Computed values

Within r²SCAN, TaNbN₂ (P6̄m2, No. 187) is found to have a V/N of 10.8 Å³/atom. SnPb₂SiGe₄ (Amm2, No. 38) (ε_biax = +1.5% in the (010) plane, all other strains zero) was studied in LAK (remark: doubtful: the average over energy may be far from the value at the Fermi level itself, and can even change the other way), where its electronic density of states near the Fermi level (within about 0.2 eV) equals 0.066 states/eV per atom. Within PW91, HfTaNb₂Si₄ (Pmmm, No. 47) (pressurized to 5 GPa) is found to have an electronic density of states near the Fermi level (within about 0.2 eV) of 0.461 states/eV per atom. SnSi3O8 (P1) was studied in rigid-ion Morse (force field) (remark: doubtful: it relaxed to a cell whose proportions differ from the given one's by over 8%), where its bulk modulus B equals 43 GPa. Within PBE, a nanosheet of ZrSnS₄ (ε_biax = -1% in plane) is found to have an E_vac − E_VBM of 6.52 eV. Ti2NbVO8 (Cmm2) (at 12 GPa) was studied in r²SCAN, where its net magnetization equals 0.16 μ_B/atom. Within PBE+D3(BJ), AlGa₃N₄ (Pmm2, No. 25) is found to have a V/N of 15.2 Å³/atom. Within SevenNet-0 (machine-learned potential), a nanosheet of AlVTe₄ (remark: doubtful: it relaxed to a cell whose proportions differ from the given one's by over 8%) is found to have a formation enthalpy of -0.39 eV atom⁻¹. Al3Ta3C4 (P-3m1) (at 5 GPa) was studied in PET-OMat-S (machine-learned potential), where its V/N equals 12.4 Å³/atom. Within PBE, a nanosheet of Fe₂BiCl is found to have an electronic density of states near the Fermi level (within about 0.2 eV) of 0.464 states/eV per atom, a DOS spin polarization near E_F of 15.29 % and a largest single-site spin moment (m_max) of 2.513 μ_B. Within LDA, Co3Pt2Ni3 (P-4m2) is found to have an electronic density of states near the Fermi level (within about 0.2 eV) of 1.323 states/eV per atom, a DOS spin polarization near E_F of -49.40 % and a largest single-site spin moment (m_max) of 1.585 μ_B. α-aluminum oxide (pressurized to 15 GPa) was studied in PBEsol (remark: without LO-TO splitting), where its highest-frequency Γ mode without LO–TO splitting equals 803 cm-1. When Al2O3 (corundum, R-3c) at ambient pressure is measured, the highest zone-centre phonon is 751 cm⁻¹ (ceramic, Raman backscattering). Within PBE, GeSiO4 (Ima2) is found to have a formation enthalpy of -2.16 eV atom⁻¹. Ta₂O₅ (tantala) (Pmmn, No. 59) (-0.5% [001] uniaxial strain) was studied in PBE0@PBE, where its theoretical band-gap energy equals 4.67 eV. In the lab, unstrained Ta2O5 (phase not stated) shows a band gap of 4.0 eV (approximate). Within PET-OMAD-S (machine-learned potential), Cs₄HgCdTe₂ (R3̄m, No. 166) is found to have a C44 of 6.87 GPa, a Poisson's ratio from the Hill-averaged bulk and shear moduli of 0.253, a speed of sound (longitudinal, polycrystalline) of 2.116 km/s, a S-wave velocity of the polycrystalline material of 1.217 km/s and a Θ_D (elastic) of 115.4 K. Within r²SCAN, a nanosheet of V₂SSe₃ (in the W₂SSe₃ lattice) (remark: doubtful) is found to have an E_vac − E_VBM of 5.78 eV. Si₄GeSn₃ (Cmm2, No. 35) (ε_biax = +1.6% in the (001) plane, all other strains zero) was studied in PET-OMAD-S (machine-learned potential), where its strain energy equals 5.386 meV atom⁻¹ and its mean in-plane stress σ_∥ (positive = tensile) equals 2.055 GPa. Ti₂Sn₃O₁₀ (P4̄2₁m, No. 113) was studied in PBE, where its formation enthalpy equals -2.16 eV atom⁻¹. Within HSE06@PBE, In2GaAlO6 (R3) is found to have a theoretical lowest direct bandgap of 3.600 eV. Within PBEsol, a sheet of CuGeO2 (remark: doubtful) is found to have a work function φ of 4.93 eV. Within PBEsol, alpha-Sn (Fd-3m) (+0.5% biaxial strain in the (111) plane) is found to have an electronic density of states near the Fermi level (within about 0.2 eV) of 0.051 states/eV per atom. Within PET-OMat-S (machine-learned potential), 4H-Cu (P63/mmc) is found to have a V/N of 11.8 Å³/atom. Experimentally, Cu (Fm-3m) has a volume of 11.60 Å³/atom (diffraction). cubic indium germanate (pressurized to 3 GPa) was studied in revPBE+D3(BJ), where its V/N equals 10.7 Å³/atom. When In2Ge2O7 (C2/m) at ambient pressure is measured, the volume is 12.73 Å³/atom (300 K, diffraction). MnFe₃Ge₈ (C222, No. 21) was studied in PBE, where its theoretical band-gap energy equals 0.00 eV.